Ge2LaNi2 (space group I4/mmm, no. 139)
functional: PBEsol
atomic volume: 17 Å³ per atom

MgSiN2 (space group P3m1)
functional: PBE
bulk modulus B: 150 GPa
experiment: MgSiN2 (Pna21): bulk modulus 184 GPa (powder)

Al2GaN2P (space group P2_1, no. 4), +2% uniaxial strain along [100]
functional: PBE
CBM effective mass: 0.23 m_e

NiAs-type manganese(II) selenide (space group P6_3/mmc, no. 194), +1% biaxial strain in the (0001) plane
functional: LDA
remark: without LO-TO splitting
ω_max(Γ): 196 cm-1